Calculated properties

When HfGe (Pnma) is measured, the band gap is 0 eV (metallic, no gap). With HSE12s+SOC, we obtain for HfGe (space group Fm-3m) a theoretical band gap E$_{g}$ of 0.00 eV. Calculations on AgGeSiP$_{3}$ (space group Cm) with r2SCAN meta-GGA yield an enthalpy of formation of -0.08 eV per atom. Calculations on Li$_{5}$TlO$_{4}$ (space group P2/m) with G0W0+BSE yield an index of refraction at 589 nm (excitons included) of 2.028. With HSE06 hybrid DFT, we obtain for InPt$_{2}$Si$_{2}$ (space group C2/m) a density of states within about 0.2 eV of the Fermi energy of 0.193 states/eV per atom. Calculations on PbZn$_{4}$Se$_{3}$Te$_{2}$ (space group R3m) with PET-MAD-S 1.6 (machine-learned potential) yield a volume per atom of 27.5 Å^3/atom. With PBE0, we obtain for BSi2As (space group I-42d) (+1.5% biaxial strain in the (001) plane) a theoretical lowest direct band-gap energy E$_{dir}$ of 1.267 eV. Calculations on Ag2CuSiTe4 (space group I-42m) (+3% uniaxial strain along [001]) with r2SCAN meta-GGA (remark: without LO-TO splitting) yield an ω$_{max}$(Γ) of 320 cm^-1. With HSEsol+SOC, we obtain for Na2ScInBr6 (space group R3) a theoretical lowest direct band-gap energy E$_{dir}$ of 3.397 eV.